First-principles data

* Ir2CuAl in P3m1: PET-OMat-S (machine-learned potential) bulk modulus 207 GPa
* cubic boron arsenide: GGA-PBE volume 13.9 Å³/atom; vs experiment: volume = 13.63 Å³/atom (diffraction)
* cubic ordered Cd0.25Zn0.75O in P-43m, cubic: GGA-PBEsol (remark: without LO-TO splitting) top optical phonon 512 cm-1
* cubic Ba2Cl3F in Pn-3m, cubic: DFT-LDA (remark: doubtful: the cell and its end members may not have kept one structure) energy of mixing from BaF2 and BaCl2 in the Fm-3m structure 133.4 meV/atom
* zincblende boron phosphide: GGA-PBE calculated band gap 1.22 eV; vs experiment: band gap = 2.0 eV (300 K)
* ScAlN2 in R-3m, -0.8% biaxial strain in the (0001) plane: HSE calculated band gap 1.91 eV
* wurtzite zinc selenide, 2 GPa: GGA-PBEsol lowest optical phonon at the zone centre (negative if imaginary) 45.78 cm⁻¹, mean lattice thermal conductivity at 300 K 16.76 W/(m K), lattice thermal conductivity across the c axis at 300 K 16.35 W/(m K), lattice thermal conductivity along the c axis at 300 K 17.57 W/(m K), mean lattice thermal conductivity at 300 K with a single isotope of each element 17.54 W/(m K); vs experiment: ZnSe (F-43m): thermal conductivity = 0.2 W/(cm K) (300 K, n-type, approximate); ZnSe (F-43m) at ambient pressure: thermal conductivity = 18 W/(m K) (300 K, CVD material), thermal conductivity = 18 W/(m K) (polycrystal, CVD)
* alpha-gallium: GGA-PBEsol lattice constant a 4.527 Å, lattice constant b 7.579 Å, lattice constant c 4.451 Å, density 6.065 g/cm³, mean distance to the nearest neighbour 2.480 Å; vs experiment: a = 4.52 Å (A11, 293 K, on the paper's own axes), density = 5.91 g/cm³ (face-centred orthorhombic, 293 K)
* NiAs-type nickel selenide: r²SCAN phonon-limited resistivity at 300 K 31.2 μΩ cm
* α-Zr in P63/mmc, at 4 GPa: PET-OMAD-S (machine-learned potential) (remark: without LO-TO splitting) top optical phonon 178 cm-1
* hcp zinc, under biaxial strain of +2.4% in the (0001) plane: GGA-PBE Drude plasma energy (mean over directions) 8.997 eV, Drude plasma energy (in the basal plane) 7.637 eV, Drude plasma energy (along c) 11.23 eV, resistivity times mean free path, ρλ (mean over directions) 9.142 10⁻¹⁶ Ω m², resistivity times mean free path, ρλ (in the basal plane) 11.40 10⁻¹⁶ Ω m², resistivity times mean free path, ρλ (along c) 6.549 10⁻¹⁶ Ω m²; vs experiment: unstrained Zn (P63/mmc): plasma energy = 10.01 eV, plasma energy = 10 eV
* shandite-type Ni3S2Sn2: r²SCAN density of states within about 0.2 eV of the Fermi level 0.436 states/eV per atom